Simulation summary

AgPdPt2Sc4 (R-3m, No. 166), Pt_Sc[0] (14-fold site), 32-atom cell, from the pure elements by GGA-PBEsol => formation enthalpy 0.28 eV
Ag2In5 (I4/mmm), Ge substituting for In (site 2 of 3), 1 in 25 by GGA-PBEsol => energy of substitution 0.30 eV
Ga2In2Se3Te, 2D form by GGA-PBEsol => calculated maximum gap around the Fermi energy 1.517 eV, calculated HOMO-LUMO energy gap ΔEHL 1.517 eV
YZr2Ga (Cmcm) by GGA-PBEsol => mean density of states in a window of roughly ±0.2 eV centred on EF 1.032 states/eV per atom
Au6Zr2Sc (100) (C2/m, No. 12), 8.6 Å film by HSE (remark: doubtful: it includes the strain energy of another functional's geometry) => E_surf 1.82 J m⁻²
Ag3Cu (P-6m2) by GGA-PBEsol (remark: without LO-TO splitting) => highest phonon wavenumber at q = 0 (without LO–TO splitting) 203 cm-1
SnPdPt6 (P4/mmm, No. 123), Si_Sn, 1 in 4 by HSE => mean density of states in a window of roughly ±0.4 eV centred on EF 0.679 states/eV per atom
CaSnO3 (Pnma) by DD-r²SCANH => calculated maximum gap around the Fermi energy 5.390 eV, calculated HOMO-LUMO energy gap ΔEHL 5.390 eV [measured: optical gap = 4.44 eV (at an unstated temperature)]
Sn2Ca2SrBa (Pmn21, No. 31) by HSE => calculated VBM–CBM gap 0.66 eV
Hg2As3Br (C2/c), (110) surface, 12.1 Å film by HISS => conduction band minimum below the vacuum level 4.31 eV
Ta4MoWO12 (C2/m) by PET-OMat-S (machine-learned potential) => V/N 12.3 Å3/atom
InTa4 (001) (I4/m, No. 87), 6.9 Å film by HSE => mean density of states in a window of roughly ±0.2 eV centred on EF 0.569 states/eV per atom
gamma′-AlNi3, In_Al, 25% In by DFT-LDA => mean density of states in a window of roughly ±0.4 eV centred on EF 1.115 states/eV per atom, spin polarisation in the vicinity of the Fermi level -17.60 %, net magnetic moment of the simulation cell (spin only) 2.025 μB, highest spin magnetic moment among all atomic sites 0.184 μB
Ge3Si4C3 (Cm, No. 8) by PET-MAD-S 1.6 (machine-learned potential) => K0 133 GPa
Sn2ZnBa (C2/c, No. 15), Ag_Zn, 1 in 8 by AM05 (remark: doubtful: it includes the strain energy of another functional's geometry) => energy of substitution -0.11 eV
Al4Co8Nb3Ti (Pm-3m, No. 221) by GGA-PBEsol => mean density of states in a window of roughly ±0.4 eV centred on EF 0.549 states/eV per atom, spin polarisation in the vicinity of the Fermi level 32.55 %, highest spin magnetic moment among all atomic sites 0.891 μB, magnetocrystalline anisotropy energy E_MCA (positive favors an easy axis) 0.000 meV atom⁻¹, E_MCA/V (easy axis positive) 0.000 MJ/m³, μ_orb of the most magnetic element 0.029 μB